Calculated properties

3R-MoTe₂ was studied in HSE06, where its calculated band gap equals 1.24 eV. When MoTe2 (2H, P63/mmc) is measured, the band gap is 0.88 eV (300 K, infrared measurement at ambient conditions).